Computed values

| Formula | Space group | Case | Functional | Remark | Calculated band gap [eV] | measured |
|---|---|---|---|---|---|---|
| hexagonal molybdenum trioxide | P6_3 | -1.2% biaxial strain in the (10-10) plane | LDA | - | 2.22 | unstrained MoO3 (Pnma): band gap = 2.9 eV |
| monoclinic TiSn3S6Se2 | C2/m | - | GW (G₀W₀@r2SCAN) | - | 1.10 | - |
| orthorhombic Cr5Pb | Cmmm | on the lattice of V5Pb | LDA | doubtful | 0.00 | - |
| tetragonal AgCuAl2S4 | I-42m | - | M11-L | - | 1.45 | - |
| tetragonal CsRbHgO2 | I4mm | - | B3LYP | - | 3.83 | - |
| tetragonal Hf2ZrInC | P4/mmm | - | HSE06 | - | 0.00 | - |
| monoclinic Bi2TlO4F | C2/m | - | PBEsol | - | 1.57 | - |
| monoclinic Ba4SbICl4 | Cm | +1.5% uniaxial strain along [010] | r2SCAN | - | 1.97 | - |
| tetragonal Cd2Hg2ZnS5 | I-4m2 | - | PBEsol0 | - | 2.09 | - |
| tetragonal AgPt5 | P4/mmm | - | r2SCAN+SOC | - | 0.00 | - |
| rhombohedral niobium phosphide | R3m | - | WC | - | 0.00 | NbP (I41md): band gap = 0 eV (a metal, no gap) |
| Hf6NiGe2 | P-62m | +1% uniaxial strain along [0001] | HSE06 | - | 0.00 | - |
| rhombohedral Ba3Al4O9 | R-3m | - | GW (G₀W₀@HSE06) | - | 6.26 | - |
| tetragonal HfTiNbN3 | I4mm | at 3 GPa | HSE06 | - | 0.00 | - |
| RhAg2 | I4/mmm | - | PBEsol+SOC | - | 0.00 | - |
| trigonal Cd2Sn2SSe3 | P3m1 | - | LAK | - | 0.91 | - |
| Bi2O2S | Pnnm | - | AM05 | - | 0.80 | - |
| Ba3SrBi2O | Immm | - | HSE12+SOC | - | 0.64 | - |
| trigonal Ga4P3As | P3m1 | - | HSE06 | - | 1.82 | GaP0.75As0.25 (alloy, F-43m): band gap = 2.12 eV (300 K, indirect, single-crystal epitaxial film, optical measurement) |
| trigonal ZrTi4HfN6 | P3m1 | - | r2SCAN | - | 0.00 | - |
| monoclinic ScMo5 | C2/m | -0.75% biaxial strain in the (001) plane | WC | - | 0.00 | - |
| CsIrTe2 | R-3m | +1.5% uniaxial strain along [0001] | PBEsol | - | 0.80 | - |
| Cu2ZnSiS4 | Pc | -1% uniaxial strain along [100] | HSE06 | - | 3.09 | unstrained Cu2ZnSiS4 (α, orthorhombic): band gap = 3.25 eV |
| tetragonal Mo2Ru3Al | P4/mmm | - | HSE06 | - | 0.00 | - |
| rhombohedral Pb3ZnSTe3 | R3m | on the lattice of Pb3CdSTe3 | mTASK | doubtful: the cells may differ in a second way, such as a distortion that only some of them made, so their differences needn't come from the stated change | 0.88 | - |
| tetragonal InAl2NP2 | I-4m2 | - | B3LYP | - | 1.55 | - |
| tetragonal CuAl3P2Se2 | P-4m2 | - | HSEsol | - | 1.86 | - |
| beta-beryllium oxide | - | +4.5% biaxial strain in the (110) plane, other dimensions held | r2SCAN0 | - | 9.39 | unstrained BeO (wurtzite, P63mc): band gap = 10.5 eV (approximate value) |
| tetragonal NaZn2AlS4 | I-42m | - | LDA | - | 2.19 | - |
| tetragonal HfZrZnIn | I4/mmm | - | PBEsol | - | 0.00 | - |
| rhombohedral Y2Cu3Zn | R-3m | on the lattice of Y2Ir3Zn | r2SCAN+SOC | - | 0.00 | - |
| tetragonal barium metaplumbate | I4/mcm | -2% biaxial strain in the (100) plane | HSE06 | - | 0.42 | - |